Calculated properties

DFT (PBEsol) run on SrHf5 (P2/m), uniaxial [010] strain of +0.75% finished: DOS near E_F (about ±0.2 eV) = 1.231 states/eV per atom, ΔE vs. the undeformed cell = 0.489 meV per atom, longitudinal stress in uniaxial tension (+) or compression (−) = 0.872 GPa
DFT (r2SCAN) run on CdZnO2 (Cm), -1.5% biaxial strain in the (001) plane finished: average volume per atom = 14 A^3/atom
rSCAN run on InGaAlAs3 (P3m1) finished: hole effective mass m_h* harmonically averaged over directions = 0.142 m0
rigid-ion Morse (force field) run on BaSrTi2O6 (BST 50/50) (Fm-3m), -4.5% (001) biaxial strain finished: ΔE vs. the undeformed cell = 42.49 meV per atom, mean in-plane stress (negative in compression) = -13.10 GPa
SevenNet-l3i5 (machine-learned potential) run on ilmenite-type lithium metatantalate finished: average volume per atom = 12 A^3/atom [expt.: LiTaO3 (R3c): volume = 10.56 Å³/atom (diffraction)]
GLLB-SC run on Ga3Se2S, sheet finished: computed minimum vertical band gap = 3.294 eV
PBE+D3(BJ) run on NbMoS2Se2 (P3m1) finished: average volume per atom = 19 A^3/atom
DFT-LDA run on P (elemental phosphorus), two-dimensional (2D) nanosheet finished: length of lattice vector a = 3.276 Å, unit cell dimension b = 4.365 Å, average nearest-neighbor distance = 2.206 Å, vertical height h between the lowest and highest atoms = 2.116 Å